DFT results

Q: What does r²SCAN give for AsCuHfSi [P4/nmm, no. 129]?
A: The volume is 15.9 A^3/atom.

Q: What does HSE06 give for KO3 [I4/mcm]?
A: The computed min. direct gap is 3.38 eV.

Task: estimate the r²SCAN result for MnPd2 (0 0 1) [Pnma, no. 62].
Answer: vacuum work function 4.21 eV

Q: What does PBEsol+DMFT at 600 K give for CuNi3O6 [P1] (double counting: following, bands: pbesol, kelvin: 600)?
A: The magnetic-ion PDOS normalized to the total DOS at the poorer DMFT gap edge (0 when the gap is absent or determined by a wide band) is 0.00 %.

Q: What does r²SCAN give for As3Ni2Ti4 (1 4 0) [Amm2, no. 38] (spin polarization neglected)?
A: The E_surf is 1.61 J/m².

Q: What does r²SCAN give for InSnZr (1 1 6) [I41/amd, no. 141]?
A: The vacuum work function is 4.10 eV.

Task: estimate the HSE06 result for BiCaLi [Pnma, no. 62].
Answer: Young's modulus E from the HSE06 hybrid functional 61 GPa, shear modulus μ 25.3 GPa, bulk modulus calculated with the HSE06 hybrid functional 34 GPa and ν_poly 0.199

Task: estimate the r²SCAN result for GaLiO6Si2 clinopyroxene [C2/c, no. 15].
Answer: volume 10.2 A^3/atom
Experiment gives it a volume of 10.12 Å³/atom (303 K, diffraction).

Q: What does HSE06 give for CaCrO7P2 [P-1, no. 2] (remark: the magnetic order is undecided)?
A: The magnetic moment per atom is 0.00 μ_B/atom.

Task: estimate the HSE06 fit to orders, Monte Carlo result for tetragonal CrF3K (transition: Néel).
Answer: T_N (HSE06, fit to magnetic configurations) 68 K
When it is measured, the Néel temperature is 46 K (magnetic susceptibility).

Task: estimate the HSE06 result for AuBaO2 [C2/m, no. 12].
Answer: volume 18.0 A^3/atom

Task: estimate the r²SCAN result for cubic antiperovskite CuNNi3.
Answer: bulk modulus 219 GPa

Task: estimate the r²SCAN result for RhRu (10-11) [P-6m2, no. 187].
Answer: E_surf 2.71 J/m²

Q: What does r²SCAN give for Co4FeNi4 (0001) [P-3m1, no. 164]?
A: The E_surf is 1.96 J/m².

Task: estimate the AFQMC on cohesion (against r²SCAN) result for Cl6Mg2Pb [P-31m, no. 162].
Answer: change in cohesive energy on going from DFT to auxiliary-field QMC 0.10 eV per atom

Q: What does r²SCAN+rVV10 give for CaP [P-62m]?
A: The magnetic moment per atom is 0.00 μ_B/atom.

Task: estimate the r²SCAN result for GaN2Ti3 [P63/mmc, no. 194].
Answer: magnetic moment per atom 0.00 μ_B/atom

Q: What does r²SCAN give for ILi [Fm-3m, no. 225]?
A: The computed band-gap energy is 5.00 eV.
Experimentally, it has a band gap of 6.4 eV.

Q: What does PBEsol+DMFT at 600 K with a fixed double counting, paramagnetic give for Al5Co4Fe [P4/mmm, no. 123]?
A: The PM-state E_gap (DMFT) is 0.0 eV, the DMFT mass renormalization is 1.74, the Sommerfeld coefficient γ per formula unit from DMFT is 17.2 mJ/(mol K²), the largest single-axis instantaneous local moment from dynamical mean-field theory is 1.79 Bohr magnetons and the DMFT persistent local moment is 0.78 Bohr magnetons.

Task: estimate the r²SCAN+U result for Fe9O10 [P-1].
Answer: maximum magnetic moment on an individual atom 3.93 Bohr magnetons, Js 0.35 T and energy of the lowest non-ferromagnetic order relative to the ferromagnetic state -45 meV per magnetic atom
In experiments on Fe0.9O (alloy, Fm-3m), the saturation magnetisation is 0.251 T (298 K, anomalous ferromagnetic-like off-stoichiometric sputtered film, antiferromagnetic in bulk, SQUID magnetometry).

Q: What does r²SCAN+DMFT on the frontier bands at 600 K with U = 2.5 eV and J = 0.52 eV give for Mg4O5V [C2/m, no. 12] (u: 2.5, j: 0.52, bands: r2scan, kelvin: 600)?
A: The instantaneous local moment √⟨m_z²⟩ from DMFT for the frontier bands is 2.94 Bohr magnetons.

Q: What does HSE06 give for double perovskite CaO6Sr2Te?
A: The computed band-gap energy is 5.39 eV.
Experiment gives it a band gap of 3.75 eV (monoclinic double perovskite, ceramic, UV-vis diffuse reflectance).

Q: What does r²SCAN+rVV10 give for F6NaP [Fm-3m, no. 225]?
A: The formation energy is -2.98 eV per atom.

Q: What does HSE06 give for GeSSe [P21/c, no. 14]?
A: The computed band-gap energy is 2.86 eV.